Computed values

- GaAl2Sb3 (P3m1), Hg(Al) (site 1 of 2), 1 out of 8: r²SCAN energy of substitution 1.18 eV
- ZnSiN2 (R3m): PBE (remark: doubtful) mean electronic dielectric constant ε∞ 6.271
- AlBN2 (P3m1), neutral Al(B), biaxial ε∥ = -1% on (0001), 36 atoms/cell: PBE0@PBE (remark: doubtful) calculated widest band gap in the vicinity of the Fermi level 6.118 eV
- platinum(IV) selenide (PtSe2) (C2/m): vdW-DF2 near-Fermi-level density of states (DOS, window half-width ≈ 0.4 eV) 0.244 states/eV per atom
- W2S2SeTe (P3m1), neutral W vacancy (next to 3 S and 3 Te), 24-atom cell: r2SCAN+D3(BJ) mean outward relaxation of the nearest neighbours around the defect -0.013 angstrom, maximum host-atom displacement Δr_max 0.340 angstrom
- WGeSi(010) (Cm), film thickness 6.9 Å: PBEsol near-Fermi-level density of states (DOS, window half-width ≈ 0.2 eV) 0.672 states/eV per atom
- SrBiS2F (P4/nmm): r2SCAN+D3(BJ) mean atomic volume 22.6 Å^3/atom; vs lab value: volume = 22.98 Å³/atom (300 K, diffraction)
- hexagonal lutetium sesquioxide(0001), film thickness 5.7 Å: PET-OMAD-S (machine-learned potential) surface energy 0.37 J m-2
- Pb3CdSe2Te2 (C2/m): PET-OMAD-S (machine-learned potential) mean atomic volume 29.2 Å^3/atom
- AlB2-type zirconium boride, neutral V(B), boron-rich, 24 atoms/cell: WC (remark: doubtful: it includes the strain energy of another functional's geometry) formation enthalpy 4.07 eV
- TiBrCl (P4/nmm), (100) surface, 8.8 Å film: LDA calculated band gap 0.00 eV
- BiVC2 (P63mc), sheet, 3 layers: PET-OMat-S+D3(BJ) (machine-learned potential) cleavage energy 0.69 J m-2